According to HSE06, MgScCu2 (Fm-3m) has a mean atomic volume of 16 Å3/atom. In the lab, LuPO4 (I41/amd) shows a shear modulus of 73.3 GPa (Hill average of elastic constants measured by Brillouin scattering), a Young's modulus of 192.1 GPa (Hill average of elastic constants measured by Brillouin scattering), a C11 of 320 GPa (Brillouin scattering), a C12 of 36 GPa (Brillouin scattering), a C13 of 115 GPa (Brillouin scattering) and a C33 of 382 GPa (Brillouin scattering). At the PET-OMAD-S (machine-learned potential) level, zircon-type lutetium phosphate (I41/amd) shows a Hill-averaged shear modulus G_H of 68.62 GPa, a VRH Young's modulus of 172.0 GPa, an elastic stiffness c11 of 211.0 GPa, an elastic stiffness c12 of 54.56 GPa, an elastic stiffness c13 of 60.16 GPa and an elastic stiffness c33 of 284.1 GPa. At the MACE-MPA-0 (machine-learned potential) level, PdPtAgGa (I4/mmm) (remark: without LO-TO splitting) shows a maximum zone-center phonon frequency (no LO-TO splitting) of 191 cm⁻¹. As measured, BeSe (F-43m) has a bulk modulus of 92.2 GPa. At the LDA level, zinc-blende beryllium selenide shows a bulk modulus B of 84 GPa. At the r²SCAN+SOC level, PbSn2ZnS4 (Cm) ((100) plane strained biaxially by +1.5%) shows a mean atomic volume of 26 Å3/atom. According to HSE06, Sc2Ni2Si (Immm) has a calculated bandgap energy of 0.0 eV. At the PBEsol level, MgLa2ZrO6 (R3) shows a bulk modulus B of 112 GPa. According to PBEsol+D3, BiSeO (I4/mmm) (-1% uniaxial strain along [001]) has a mean atomic volume of 20 Å3/atom. At the r²SCAN level, Hf2ZrLiN (P4/mmm) shows a mass per unit volume of 8.925 g/cm³, an average nearest-neighbor distance ⟨d_NN⟩ of 2.394 Å, a lattice constant a of 4.404 Å, a lattice constant c of 4.501 Å and a mean bond length between the Li site and its 12 nearest neighbours of 3.137 Å. According to PET-OMat-S (machine-learned potential), NaIrTe2 (P63/mmc) ((0001) plane strained biaxially by +1.5%) has a mean atomic volume of 27 Å3/atom. At the HSE06 level, CdGeAsSb (Cc) ((100) plane strained biaxially by -1%) shows a calculated minimum direct band gap of 0.398 eV. According to PBEsol, La2Ni3P4 (P-4m2) has a mean atomic volume of 16 Å3/atom.